[r²SCAN] LaYAl2O6 (space group R32): calculated direct gap Eg,dir = 5.089 eV
[r²SCAN] BaLaFe2O6 (space group Fm-3m): D(E) averaged from about 0.2 eV below to about 0.2 eV above EF = 0.226 states/eV per atom, spin polarization near the Fermi level = -12.13 %, maximum site-projected spin moment = 3.424 Bohr magnetons
[PW91] TiTaGe2 (space group Pmm2): D(E) averaged from about 0.2 eV below to about 0.2 eV above EF = 0.479 states/eV per atom, average band velocity magnitude at EF = 5.453 10⁵ m/s
[PET-OMat-S (machine-learned potential)] RuFe3C4 (space group R3, #146): C44 = 100.6 GPa, Poisson's ratio (Hill) = 0.257, longitudinal sound speed in the polycrystalline material = 6.924 km s⁻¹, aggregate shear-wave velocity VS = 3.958 km s⁻¹, θD from the mean sound velocity = 632.4 K
[r²SCAN] NbVN2 (space group P4/mmm): D(E) averaged from about 0.2 eV below to about 0.2 eV above EF = 0.479 states/eV per atom, average band velocity magnitude at EF = 5.163 10⁵ m/s
[PBE+D3(BJ)] Sb4S3Se3 (space group P2_1/m, #11), +1% biaxial strain in the (001) plane: direction-averaged hole mass mh (harmonic mean) = 0.530 m₀, E(ε) − E(0) = 1.255 meV/atom, average in-plane normal stress (+ tensile, − compressive) = 0.820 GPa
[WC] MgCdSn2P4 (space group I-4, #82): calculated direct gap Eg,dir = 0.835 eV
[GGA-PBE] fluorite-type AuGa2: average volume per atom = 20.0 Å3/atom; vs experiment: volume 18.57 Å³/atom (diffraction)